Simulation summary

According to PET-OMat-S (machine-learned potential), Al5P3NSb (R3m, #160) has a cell volume per atom of 20.2 A^3/atom.
According to r2SCAN, CuHgAl4 (P4/mmm) has a cell volume per atom of 17.7 A^3/atom.
According to optPBE-vdW, ordered Ta0.5Nb1.5Rh2In (Amm2, #38) has a cell volume per atom of 17.4 A^3/atom.
At the MACE-MPA-0 (machine-learned potential) level, Nb2Se5 (C2/m, #12) (remark: doubtful: it relaxed to a cell whose proportions differ from the given one's by over 8%) shows a cell volume per atom of 35.3 A^3/atom.
According to MACE-MPA-0+D3(BJ) (machine-learned potential), ordered YAl0.5In0.5O3 (P2_1/c, #14) has a cell volume per atom of 11.7 A^3/atom.
According to LDA, Cd2Sc3InO8 (R-3m) has a cell volume per atom of 12.8 A^3/atom.
At the MACE-MPA-0+D3(BJ) (machine-learned potential) level, PdF4 (Fdd2, #43) ((001)-plane biaxial strain: +0.8%) shows a cell volume per atom of 13.6 A^3/atom. Experiment gives unstrained PdF4 (Fdd2) a volume of 12.57 Å³/atom (diffraction).
According to HSE06, CuTl3Sb2Te2 (P-4m2, #115) has a cell volume per atom of 34.3 A^3/atom.
According to MACE-MPA-0 (machine-learned potential), Ba3SnO (Imma) has a cell volume per atom of 33.2 A^3/atom. In the lab, Ba3SnO (Pm-3m) shows a volume of 32.34 Å³/atom (diffraction).
According to LDA, ordered Cd0.75Zn0.25Se0.5Te0.5 (R3m, #160) has a cell volume per atom of 28.9 A^3/atom.
At the N12 level, Cu2Si (P-62m, #189) shows a cell volume per atom of 12.2 A^3/atom.
At the SevenNet-0 (machine-learned potential) level, LiSnBi (R-3m, #166) shows a cell volume per atom of 28.5 A^3/atom.
At the r2SCAN level, Nb6AlGa (Pm-3) shows a cell volume per atom of 17.3 A^3/atom.
At the r2SCAN level, GdVO4 (P4/nbm, #125) shows a cell volume per atom of 12.1 A^3/atom. Experimentally, GdVO4 (I41/amd) has a volume of 13.86 Å³/atom (293 K, diffraction).
According to SevenNet-l3i5+D3(BJ) (machine-learned potential), ZnSiN2 (R3m, #160) (under 15 GPa pressure) has a cell volume per atom of 9.8 A^3/atom.
At the SOGGA level, Cd4SnTe5 (R-3m, #166) shows a cell volume per atom of 27.3 A^3/atom.
According to PET-OMat-S (machine-learned potential), rutile VO2 (under 2.5 GPa pressure) (remark: doubtful: it relaxed to a cell whose proportions differ from the given one's by over 8%) has a cell volume per atom of 10.2 A^3/atom. In experiments on VO2 (P42/mnm) at ambient pressure, the volume is 9.77 Å³/atom (diffraction).
At the PBEsol level, Sr2SiO4 (P2_1/m, #11) shows a cell volume per atom of 14.6 A^3/atom.
At the PBEsol level, hexagonal K3Bi (P6_3/mmc, #194) shows a cell volume per atom of 44.1 A^3/atom. Experimentally, K3Bi (P63/mmc) has a volume of 45.17 Å³/atom (diffraction).
At the r2SCAN level, ordered Sn0.2Si0.2Ge0.6 (C2/m, #12) shows a cell volume per atom of 24.4 A^3/atom.
According to PBEsol, CuAu-I ordered In0.5Ga0.5As (P-4m2, #115) (+1% [001] uniaxial strain) has a cell volume per atom of 25.5 A^3/atom.
According to r2SCAN, NbNiCuAl (P-6m2, #187) has a cell volume per atom of 13.8 A^3/atom.
According to vdW-DF2, MnPd2PtO6 (Cmmm, #65) has a cell volume per atom of 12.4 A^3/atom.
According to HSE06, Ti2NiAl3 (R-3m, #166) has a cell volume per atom of 14.7 A^3/atom.
According to r²SCAN+D4, Be2CdZn2S5 (R3m, #160) ((11-20)-plane biaxial strain: +3%) has a cell volume per atom of 19.0 A^3/atom.
At the PBEsol level, Mn3Mo (Immm) shows a cell volume per atom of 11.9 A^3/atom.
According to PBEsol, CaAuLi (Cm, #8) has a cell volume per atom of 21.3 A^3/atom.
According to TM, MgPdAu6 (I4/mmm, #139) has a cell volume per atom of 16.7 A^3/atom.
According to HSEsol, NiPt5Fe2 (I4/mmm, #139) has a cell volume per atom of 13.9 A^3/atom.
At the r2SCAN level, Hf2TaV3C4 (C2) shows a cell volume per atom of 12.5 A^3/atom.
At the HSE06 level, Al4N3As (R-3m, #166) shows a cell volume per atom of 10.7 A^3/atom.
At the PBEsol level, W2Ru (Cmmm, #65) shows a cell volume per atom of 15.1 A^3/atom.